Computed values

SevenNet-l3i5 (machine-learned potential) gives SrOs2O6 (P-31m) a ΔE_f of -1.49 eV/atom.
r2SCAN+SOC predicts that a tungsten-for-yttrium substitution (W_Y) (17-fold site) in yttrium silicide (YSi3) (I4/mmm, no. 139) (1 of 8 replaced) has a substitution energy of 4.10 eV.
GGA-PBEsol gives a neutral iron-on-silicon antisite defect (Fe_Si) in uranium iron silicide (UFeSi) (Pnma, no. 62) (24-atom supercell, referenced to the pure elements) an E_form of 1.50 eV.
GGA-PBEsol gives a neutral missing calcium atom (v_Ca) in calcium zinc aluminum silicide (CaZn2AlSi) (I-4m2, no. 119) (simulation box of 25 atoms) a density of states within about 0.4 eV of the Fermi energy of 0.280 states/eV per atom.
HSE predicts that the (110) surface of NaFeGe2O6 (C2/c) (13.1 Å film) (remark: not the ground state) has an ionization potential (IP) of 8.05 eV.
SCAN+rVV10 predicts that the (111) surface of Sr2Rh (Fm-3m) (8.3 Å film) has a density of states within about 0.2 eV of the Fermi energy of 1.073 states/eV per atom.
HSE predicts that the (10-10) facet of Nb-W-Mo compound Nb3W2Mo4 (P-3m1, no. 164) (film thickness 15.5 Å) has a density of states within about 0.2 eV of the Fermi energy of 0.513 states/eV per atom.
HSE predicts that a neutral missing scandium atom (v_Sc) (12-fold site) in scandium platinum telluride (Sc6PtTe2) (P31m, no. 157) (simulation box of 27 atoms) has a density of states within about 0.4 eV of the Fermi energy of 0.664 states/eV per atom.
HSE predicts that Cu2HgSiS4 (Pmn21) has a calculated maximum bandgap in the neighbourhood of the Fermi energy of 1.689 eV and a calculated occupied-unoccupied gap of 1.689 eV.
HSE predicts that the (100) facet of strontium magnesium zinc fluoride (SrMgZn2F8) (Cmmm, no. 65) (film thickness 10.1 Å) has an ionization potential (IP) of 9.78 eV.
HSE gives an arsenic-for-tellurium substitution (As_Te) (site 1 of 6) in scandium telluride (Sc2Te3) (P-1, no. 2) (1 of 24 replaced) a calculated occupied-unoccupied gap of 0.000 eV.
HSE predicts that Rb2Ag2GeS4 (C2/c) has a calculated maximum bandgap in the neighbourhood of the Fermi energy of 3.068 eV and a calculated occupied-unoccupied gap of 3.068 eV.
r²SCAN gives an antimony-for-sulfur substitution (Sb_S) (site 1 of 6) in Na2In2SiS6 (Cc, no. 9) (1 of 24 replaced) a total spin moment m_s of the cell of 1 μ_B and a largest on-site spin moment of 0.429 μ_B.
GGA-PBEsol gives a carbon-for-nitrogen substitution (C_N) (site 2 of 2) in titanium zinc nitride (Ti4ZnN3) (P6_3/mmc, no. 194) (5.56% C substitution) a density of states within about 0.4 eV of the Fermi energy of 0.474 states/eV per atom.
SOGGA predicts that a (10-10) film of La3RuIn (about 13 Å thick (on the ordered crystal's own axes)) has a workfunction of 2.91 eV.
SevenNet-l3i5 (machine-learned potential) gives the (11-20) facet of lanthanum cobalt copper oxide (La2CoCuO6) (R-3, no. 148) (film thickness 5.5 Å) a specific surface energy of 0.51 J m-2.
r2SCAN+SOC gives Li substituting for Nb in A15 Nb3Pt (Pm-3n) (1 in 24) a substitution energy of 0.76 eV.
r²SCAN predicts that a molybdenum-for-germanium substitution (Mo_Ge) (6-fold site) in Ge3N4 (I4_1/amd, no. 141) (1 of 12 replaced) (remark: doubtful) has a largest on-site spin moment of 1.237 μ_B.
GGA-PBEsol predicts that the Mn-Ag-Pt compound MnAg3Pt5 (Imm2, no. 44) has a calculated VBM–CBM gap of 0.00 eV.
HSE gives a tellurium-for-antimony substitution (Te_Sb) (site 1 of 6) in In5Al3As2Sb6 (Pm, no. 6) (1 of 12 replaced) a calculated maximum bandgap in the neighbourhood of the Fermi energy of 0.533 eV and a calculated occupied-unoccupied gap of 0.000 eV.
GGA-PBEsol predicts that the Mg-Zr compound MgZr3 (Pmmn, no. 59) has a density of states within about 0.4 eV of the Fermi energy of 1.052 states/eV per atom.
Measurements on Bi1.5In0.5Se3 (alloy, R-3m) find a band gap of 0.6 eV (film, optical). r2SCAN+D3(BJ)-ATM predicts that the (110) surface of Bi3InSe6 (Cmc21) (8.9 Å film) has a calculated VBM–CBM gap of 1.21 eV.
HSE gives the (010) facet of lithium iron aluminum oxide (LiFeAl2O6) (C2/m, no. 12) (film thickness 12.6 Å) (remark: not the ground state) an ionization potential (IP) of 7.38 eV.
DFT-LDA predicts that the Nb-Ni-Pt compound Nb4NiPt3 (Fmm2, no. 42) has a calculated VBM–CBM gap of 0.00 eV.